{"compound": "Mg4ZnO5", "space_group": "C2/m", "system": "(100) surface, 4.3 Å film", "method": "WC", "remark": "doubtful: it includes the strain energy of another functional's geometry", "specific surface energy [J/m^2]": 3.41}
{"compound": "In3GaAlPAs4", "space_group": "Cm", "method": "vdW-DF", "calculated band-gap energy [eV]": 0.38}
{"compound": "hexagonal RbSn2AsBr2", "space_group": "P-6m2, hexagonal", "system": "Rb(i)^{×}, 24-atom supercell, elemental reference states", "method": "DFT (PBEsol)", "energy of formation [eV]": -0.71}
{"compound": "tetragonal HfZrN2", "space_group": "P4/mmm, tetragonal", "method": "MS2", "DOS within ~0.4 eV of E_F [states/eV per atom]": 0.307, "energy of mixing ΔE_mix (reference states: ZrN and HfN, both in space group Fm-3m) [meV/atom]": 5.418}
{"compound": "tetragonal gamma-LiAlO2", "system": "O(i)^{×}, 32-site supercell", "method": "DFT (PBEsol)", "displacement d_max of the most displaced host atom [Å]": 0.878}
{"compound": "tetragonal SiGeC2", "space_group": "P4/mmm, tetragonal", "system": "(1 1 0) surface plane, 4.2 Å thin film", "method": "DFT (PBE)", "nearest-neighbor distance averaged over all atoms [Å]": 2.041, "extent of the slab's atomic coordinates along the surface normal [Å]": 2.260, "shortest interatomic distance [Å]": 1.964}
{"compound": "rhombohedral In2SeS", "space_group": "R3m, rhombohedral", "system": "two-dimensional crystal, layer count 2", "method": "MACE-MPA-0+D3(BJ) (machine-learned potential)", "cleaving energy [J/m^2]": 0.26}
{"compound": "tetragonal BaPbMoWO8", "space_group": "I-4, tetragonal", "method": "DFT (PBEsol)", "average volume per atom [Å³/atom]": 15.6}
{"compound": "rhombohedral ScZnAlO4", "space_group": "R3m, rhombohedral", "system": "Sn(Al), 1 out of 4", "method": "DFT (PBEsol)", "lattice parameter a [Å]": 3.274, "c-axis lattice parameter [Å]": 25.55, "mean dopant–neighbour distance over the 5 closest atoms [Å]": 2.084, "relative variation of the volume per atom [%]": 4.635}
{"compound": "tetragonal CsAgF3", "space_group": "I4/mcm, tetragonal", "system": "(1 0 0) surface plane, 6.3 Å thin film", "method": "WC", "DOS within ~0.2 eV of E_F [states/eV per atom]": 0.199}
{"compound": "monoclinic AlBN2", "space_group": "Cm, monoclinic", "system": "B(i)^{×}, 32-atom supercell, elemental reference states", "method": "r2SCAN meta-GGA", "remark": "doubtful: it includes the strain energy of another functional's geometry", "energy of formation [eV]": 3.41}
{"compound": "cubic CoAu3", "space_group": "Pm-3m, cubic", "method": "EAM (force field)", "remark": "not the ground state", "ΔE_mix vs. Fm-3m Au and Fm-3m Co [meV/atom]": -19.95}
{"compound": "trigonal In2CS", "space_group": "P3m1, trigonal", "system": "(11-20) surface plane, 7.6 Å thin film", "method": "HSE06 hybrid DFT", "calculated band-gap energy [eV]": 1.18}
{"compound": "orthorhombic CoB4", "space_group": "Pnnm, orthorhombic", "system": "(0 1 0) surface plane, 5.3 Å thin film", "method": "DFT (PBEsol)", "specific surface energy [J/m^2]": 3.50}
{"compound": "orthorhombic NbWO4", "space_group": "Cmmm, orthorhombic", "system": "(0 1 0) surface plane, 14.2 Å thin film", "method": "DFT (PBE)", "specific surface energy [J/m^2]": 1.01}
{"compound": "RuO2", "space_group": "P42/mnm", "system": "(001) surface, 7.7 Å film", "method": "DFT (PBEsol)", "DOS within ~0.2 eV of E_F [states/eV per atom]": 0.501}
{"compound": "trigonal TiSnS3Se", "space_group": "P3m1, trigonal", "system": "Bi(Sn), 1 out of 4", "method": "r2SCAN0", "remark": "doubtful: the step to a band edge, which was taken from another method's bands, may not hold here", "calculated electronic gap between occupied and empty levels [eV]": 0.000}
{"compound": "chalcopyrite AgInS2", "space_group": "I-42d, tetragonal", "system": "(1 1 0) surface plane, 4.1 Å thin film", "method": "PBEsol+D3", "ionisation energy [eV]": 6.08}
{"compound": "zincblende InP", "space_group": "F-43m, cubic", "method": "PET-OMAD-S (machine-learned potential)", "average volume per atom [Å³/atom]": 25.4, "measured": "volume 25.03 Å³/atom (diffraction)"}
{"compound": "monoclinic Na2O6IBr", "space_group": "P2_1, monoclinic", "method": "DFT (PBE)", "harmonic mean of the directional hole effective masses [m_0]": 2.495}
{"compound": "RbLiSe", "space_group": "P4/nmm", "system": "Pt substituting for Li, 1 in 8", "method": "HSE06 hybrid DFT", "calculated electronic gap between occupied and empty levels [eV]": 1.162, "cell spin magnetic moment [μ_B]": 1, "largest on-site spin moment [μ_B]": 0.595}
{"compound": "rhombohedral TiTaCN", "space_group": "R3m, rhombohedral", "system": "N(C)^{×}, 28-site supercell", "method": "rev-vdW-DF2", "DOS within ~0.4 eV of E_F [states/eV per atom]": 0.344}
{"compound": "orthorhombic MnNiP", "space_group": "Pnma, orthorhombic", "system": "(0 1 0) surface plane, 3.4 Å thin film", "method": "DFT-LDA", "remark": "doubtful: it includes the strain energy of another functional's geometry", "specific surface energy [J/m^2]": 2.22}
{"compound": "Pt2Mo-type VNi2", "system": "(0 1 0) surface plane, 8.9 Å thin film", "method": "DFT (PBEsol)", "E_vac − E_F [eV]": 4.14}